AgCuAl2Se4 in I-4 (4 GPa) was studied in HSE, where its theoretical band gap equals 2.45 eV.
Ti2AgNiAl2 in P-6m2 was studied in GGA-PBEsol, where its theoretical band gap equals 0.00 eV.
Within GGA-PBEsol, AuGe in P63/mmc is found to have a theoretical band gap of 0.00 eV.
Within r2SCANh, ZnHgSe2 in Cmmm is found to have a theoretical band gap of 1.00 eV.
Within r2SCAN+D3(BJ)-ATM, Cu2GaAlOSe3 in P1 (cell parameters taken from Cu2InAlOSe3) is found to have a theoretical band gap of 0.69 eV.
MoGe in Cmcm was studied in HSE12, where its theoretical band gap equals 0.00 eV.
Within vdW-DF-cx, CaPdH2 in R-3m is found to have a theoretical band gap of 0.55 eV.
Within HSE, RbAlIn2Cl6 in R3 is found to have a theoretical band gap of 4.39 eV.
AlB2PAs2 in Imm2 (uniaxial ε_[010] = +2%, ε⊥ = 0) was studied in GW (G0W0@PBE), where its theoretical band gap equals 1.23 eV.
Within HISS, Hf6Al3C2N in C2/m is found to have a theoretical band gap of 0.00 eV.
Ti2Pt2GePb in R3m was studied in WC, where its theoretical band gap equals 0.71 eV.
Within HSE, Na3TeF in Pm-3m (ε_[111] = +3.6%, uniaxial) is found to have a theoretical band gap of 3.08 eV.
CuNiO2 in C2/m (-1% biaxial strain in the (001) plane) was studied in r2SCAN+SOC (remark: doubtful), where its theoretical band gap equals 0.25 eV. When CuNiO2 (phase not stated) is measured, the band gap is 2.4 eV (sol-gel film on p-Si).
Within GGA-PBEsol, Fe3PtCo2 in Cmmm is found to have a theoretical band gap of 0.00 eV.
InGa3Te3S in P3m1 was studied in PBEsol+D3(BJ), where its theoretical band gap equals 0.52 eV.
Within GGA-PBEsol, HgGeSe in P3m1 is found to have a theoretical band gap of 0.00 eV.
Within PBE0, AgNCO in Cmcm is found to have a theoretical band gap of 4.02 eV. In the lab, it shows an optical gap of 4.0 eV (optical).
Within HSE, Ta2WMoC4 in Amm2 is found to have a theoretical band gap of 0.00 eV.
Within RS-DDH, Ba2ScTaO6 in I4/mmm (cell parameters taken from Ba2YTaO6) is found to have a theoretical band gap of 5.01 eV. As measured, unstrained Ba2ScTaO6 (Fm-3m) has a band gap of 4.66 eV (powder, diffuse reflectance).
Within r²SCAN, Ta2VN3 in Cm is found to have a theoretical band gap of 0.00 eV.
Within HSE, In2Al2PAs3 in Fmm2 is found to have a theoretical band gap of 1.68 eV.
YSc2InN4 in P4mm (+0.75% biaxial strain parallel to (001)) was studied in GW (G0W0@r2SCAN), where its theoretical band gap equals 1.41 eV.
K3LuBi2O8 in P-3m1 was studied in r2SCAN+D3(BJ)-ATM, where its theoretical band gap equals 1.83 eV.
Nb4Si3GeSe4 in I-42m was studied in optPBE-vdW, where its theoretical band gap equals 0.00 eV.
Hf2GaN in P63/mmc (+1.5% uniaxial strain along [1-100], other dimensions held) was studied in HSE, where its theoretical band gap equals 0.00 eV.
Ta4CP2N in P-3m1 was studied in GGA-PBEsol, where its theoretical band gap equals 0.00 eV.
Within DD-r2SCANH, β′-MoO3 in P21/c (-2% biaxial strain in the (001) plane) is found to have a theoretical band gap of 3.08 eV. In the lab, unstrained MoO3 (α) shows a band gap of 3.0 eV (approximate, reported values vary from 2.7 to 3.2 eV).
Within HSE06+D3, C2HgN2S2 in C2/m (at 0.5 GPa) is found to have a theoretical band gap of 3.47 eV.
Within HSEsol, CaZrN2 in R-3m (under biaxial strain of +1% in the (0001) plane, other dimensions fixed) is found to have a theoretical band gap of 1.38 eV.
Within GW (G0W0@r2SCAN), SrCaAgAs in F-43m is found to have a theoretical band gap of 0.29 eV.
Within HSE, Ga5N3P2 in R3m is found to have a theoretical band gap of 0.00 eV.
Within DFT-LDA, SiSn in P63mc (2 GPa) is found to have a theoretical band gap of 0.38 eV.